DFT results

HSE predicts that Zn2MgSrF8 in Cmmm, no. 65 has a volume of 13.2 Å³/atom.
HISS+SOC predicts that RhCaSiN in P4/nmm, no. 129 has a volume of 15.5 Å³/atom.
GGA-PBEsol gives TlSe-type GaInTe2 (+2% biaxial strain in the (110) plane, other dimensions held) (remark: without LO-TO splitting) a highest zone-center phonon frequency of 213 cm-1.
TASK gives Ca2SCl2 in P-3m1, no. 164 a mean electron effective mass of 0.75 m_e.
MACE-MPA-0 (machine-learned potential) predicts that tantalum phosphide in I4_1md, no. 109 (-0.8% biaxial strain in the (001) plane) has a lowest optical phonon at the zone centre (negative if imaginary) of 106.6 cm⁻¹.
MS1 predicts that RhCu2 in C2/m has a density of states within about 0.2 eV of the Fermi level of 1.150 states/eV per atom.
PBE0 gives GaSbSSe3 in P1, no. 1 a calculated band gap of 2.98 eV.
HSE06+BSE predicts that gamma-Si3N4 in Fd-3m has a refractive index at 589 nm with excitons of 2.260. Measurements on Si3N4 (amorphous) find a refractive index of 2.06 (at 436 nm).
AM05 gives SrAl2O4 in P21/m a volume of 11.1 Å³/atom. In experiments on SrAl2O4 (P21), the volume is 13.71 Å³/atom (diffraction).
r²SCAN gives InCa3N in Pm-3m, no. 221 a formation energy of -0.77 eV/atom.
r²SCAN gives Rh3Nb in Pm-3m, no. 221 a density of states within about 0.2 eV of the Fermi level of 0.526 states/eV per atom and a mean Fermi velocity of 5.552 10⁵ m/s.
HSE gives C11b AlCr2 in I4/mmm, no. 139 (-1% uniaxial strain along [100]) a lowest optical phonon at the zone centre (negative if imaginary) of 258.7 cm⁻¹.
GGA-PBEsol predicts that Ti2BaN3 in Immm, no. 71 has a volume of 13.0 Å³/atom.
DFT-LDA gives HfSiGe2O8 in Cmm2, no. 35 a mean electron effective mass of 0.36 m_e.
GGA-PBEsol gives CdK2GeTe4 in I-4, no. 82 a mean electron effective mass of 2.87 m_e.
r²SCAN gives GaCoFeTi in F-43m, no. 216 a volume of 11.9 Å³/atom.
revPBE0+SOC predicts that ScLuLa2O6 in P-6m2, no. 187 has a calculated smallest direct gap of 3.831 eV.
r²SCAN predicts that Y2InScN4 in C2/m, no. 12 has a formation energy of -1.48 eV/atom.
HSE predicts that Ru2HfAs2 in I4/mmm, no. 139 has a density of states within about 0.2 eV of the Fermi level of 0.305 states/eV per atom.
GGA-PBEsol predicts that HgLiCsSe2 in I-4m2, no. 119 (remark: doubtful) has a static dielectric constant of 13.8.
HSE predicts that Zn2Ni2MoTi in P-3m1, no. 164 has a bulk modulus of 176 GPa.
r²SCAN predicts that WV in P2_1/m, no. 11 has a density of 13.37 g/cm³, a mean distance to the nearest neighbour of 2.593 Å, a lattice constant a of 2.716 Å, a lattice constant b of 4.338 Å, a lattice constant c of 5.036 Å and a β of the conventional cell of 100.7 °.
GGA-PBEsol gives Na2FrAsSe4 in I-42m, no. 121 a volume of 32.0 Å³/atom.
GGA-PBEsol gives YPtAg in Cmcm a density of states within about 0.2 eV of the Fermi level of 0.452 states/eV per atom, a shear modulus (Hill average) of 38.68 GPa, a Young's modulus (Hill average) of 104.6 GPa, a Drude plasma energy (mean over directions) of 4.154 eV, a resistivity times mean free path, ρλ (mean over directions) of 18.16 10⁻¹⁶ Ω m² and a Poisson's ratio (Hill average) of 0.352.
GGA-PBEsol gives Nb2ZrTiN4 in P3m1 a formation energy of -1.56 eV/atom.
HSE gives IrLaSr in Cmcm, no. 63 (remark: without LO-TO splitting) a highest zone-center phonon frequency of 124 cm-1.
HSE gives In2LaBa in P4/mmm, no. 123 an elastic constant C13 of 27.77 GPa, an elastic constant C33 of 50.03 GPa, an elastic constant C44 of 27.76 GPa, a Poisson's ratio (Hill average) of 0.271, a longitudinal speed of sound in a polycrystal of 3.115 km/s and a transverse speed of sound in a polycrystal of 1.747 km/s.
PET-OMAD-S (machine-learned potential) predicts that Rh4Bi4Se3S in R3 (+1.6% uniaxial strain along [11-20]) has an energy relative to the unstrained cell of 2.214 meV/atom and a uniaxial stress, positive in tension of 2.169 GPa.
LDA+U gives FePTe in P2_1/c, no. 14 (on the lattice of FeAsTe) a calculated band gap of 1.19 eV.
r²SCAN+D3(BJ) gives PtSnS2Se2 in C2/m, no. 12 (-0.8% uniaxial strain along [001]) a longest distance from S to its first shell of neighbours of 2.555 Å and a mean transverse strain of 0.272 %.
rSCAN predicts that SnPbMg2S4 in P2/m, no. 10 (remark: doubtful: it includes the strain energy of another functional's geometry) has a formation energy of -1.05 eV/atom.
HSE predicts that PdNiLaAs2 in I-4m2, no. 119 (+1% biaxial strain in the (110) plane) has a lowest optical phonon at the zone centre (negative if imaginary) of 36.16 cm⁻¹.